{"compound": "chalcopyrite AgInTe2", "method": "r2SCAN+rVV10", "formation energy per atom [eV/atom]": -0.3, "experimental value": "formation enthalpy = -123 kJ/mol"}
{"compound": "L21 Ni2TaAl", "method": "r2SCAN+rVV10", "lattice constant a [Å]": 5.920, "experimental value": "a = 5.96 Å"}
{"compound": "tetragonal spinel Mn3O4", "method": "B3LYP", "μ_spin(Mn) [Bohr magnetons]": 4.04, "experimental value": "ordered moment = 3.78 μB (hausmannite, for Mn, 29 K, tetrahedral A site)"}
{"compound": "Ti3AlC2", "space_group": "P63/mmc", "method": "vdW-DF2", "formation energy per atom [eV/atom]": -0.7}
{"compound": "α-NiS", "method": "GGA-PBEsol", "G (polycrystalline average) [GPa]": 23.2, "isotropic modulus of elasticity E [GPa]": 66.4, "ν (polycrystalline)": 0.431, "single-crystal elastic constant C11 [GPa]": 208, "single-crystal elastic constant C12 [GPa]": 158, "single-crystal elastic constant C13 [GPa]": 117}
{"compound": "inverse spinel CoFe2O4", "space_group": "Imma", "method": "revPBE+D3", "remark": "D3 may have made this false", "G (polycrystalline average) [GPa]": 56.2, "isotropic modulus of elasticity E [GPa]": 152, "ν (polycrystalline)": 0.353, "experimental value": "CoFe2O4 (Fd-3m): Poisson's ratio = 0.307 (polycrystal, 95% dense, ultrasonic longitudinal and transverse speeds)"}
{"compound": "TlPbI3", "space_group": "Cmcm", "method": "r2SCAN0", "theoretical minimum direct band gap [eV]": 3.75, "experimental value": "optical gap = 2.17 eV (at an unstated temperature, by optical absorption, on a single crystal)"}
{"compound": "hübnerite (MnWO4)", "method": "BLYP", "G (polycrystalline average) [GPa]": 42.2, "isotropic modulus of elasticity E [GPa]": 112, "ν (polycrystalline)": 0.329, "single-crystal elastic constant C11 [GPa]": 173, "single-crystal elastic constant C12 [GPa]": 63.2, "single-crystal elastic constant C13 [GPa]": 85.4}
{"compound": "KF", "space_group": "Fm-3m", "method": "PBE0", "single-crystal elastic constant C33 [GPa]": 65.5, "single-crystal elastic constant C44 [GPa]": 14.0, "single-crystal elastic constant C66 [GPa]": 14.0, "experimental value": "C44 = 12.5 GPa (rocksalt)"}
{"compound": "SrMn2As2", "space_group": "P-3m1", "method": "vdW-DF-cx", "theoretical band gap [eV]": 0.0}
{"compound": "Sr2ZnSn2OS6", "space_group": "P-421m", "method": "r²SCAN", "cohesive energy [eV/atom]": 4.09}
{"compound": "zinc-blende AlP", "space_group": "F-43m", "method": "HSE06+D3", "maximum Gamma-point phonon wavenumber with the LO-TO correction [1/cm]": 521, "ωLO(q → 0) [1/cm]": 521, "experimental value": "zone-centre LO phonon = 15 THz (cubic)"}
{"compound": "Cs2ZnSn3Se8", "space_group": "P212121", "method": "r2SCANh", "theoretical band gap [eV]": 2.3, "experimental value": "band gap = 2.12 eV (orthorhombic)"}
{"compound": "perovskite LaRhO3", "method": "DFT-LDA", "atomic volume [Å³/atom]": 12, "experimental value": "volume = 12.43 Å³/atom (294 K, diffraction)"}
{"compound": "Lu", "space_group": "P63/mmc", "method": "r2SCAN+rVV10", "bulk elastic modulus [GPa]": 49, "experimental value": "bulk modulus = 47.4 GPa (298 K)"}
{"compound": "Cs2AgVS4", "space_group": "Fddd", "method": "revTPSS", "lattice constant a [Å]": 5.797, "lattice constant b [Å]": 14.226, "c [Å]": 24.630, "experimental value": "a = 5.846, b = 13.943, c = 24.241 Å (diffraction, on the paper's own axes)"}
{"compound": "ordered GaSn0.5Ge0.5S3", "space_group": "Fdd2", "method": "GGA-PBEsol", "lattice constant a [Å]": 7.176, "lattice constant b [Å]": 44.608, "c [Å]": 11.717, "experimental value": "a = 7.229, b = 45.366, c = 11.607 Å (298 K, diffraction, on the paper's own axes)"}
{"compound": "Ba2BiInS5", "space_group": "Cmc21", "method": "LAK", "theoretical minimum direct band gap [eV]": 2.45}
{"compound": "Ni2In-type MnPtGa", "method": "r2SCAN, corrected for spin-orbit coupling", "formation energy per atom [eV/atom]": -0.6}
{"compound": "antifluorite Mg2Ge", "method": "optB86b-vdW", "longitudinal elastic wave velocity [km s⁻¹]": 5.99, "transverse sound velocity [km s⁻¹]": 3.78, "θD [K]": 445, "experimental value": "Debye temperature = 492 K (single crystal, from elastic constants)"}
{"compound": "hexagonal Laves phase ScFe2", "space_group": "P63/mmc", "method": "revPBE+D3", "μ_spin(Sc) [Bohr magnetons]": 0.35, "μ_spin(Fe) [Bohr magnetons]": 1.61}
{"compound": "Sr2Bi2O5", "space_group": "Pnma", "method": "r2SCAN+D3", "lattice constant a [Å]": 14.232, "lattice constant b [Å]": 6.167, "c [Å]": 7.627, "experimental value": "a = 14.307 Å (powder XRD, on the paper's own axes)"}
{"compound": "HgCr2S4", "space_group": "Fd-3m", "method": "GGA-PBEsol", "lattice constant a [Å]": 10.161, "experimental value": "a = 10.201 Å (spinel)"}
{"compound": "quartz-type GaAsO4", "method": "SCAN", "single-crystal elastic constant C33 [GPa]": 105, "single-crystal elastic constant C44 [GPa]": 27.5, "single-crystal elastic constant C66 [GPa]": 15.8, "experimental value": "C33 = 103.5 GPa (single crystal, Brillouin spectroscopy), C44 = 30.7 GPa (single crystal, Brillouin spectroscopy), C66 = 19.12 GPa (single crystal, Brillouin spectroscopy)"}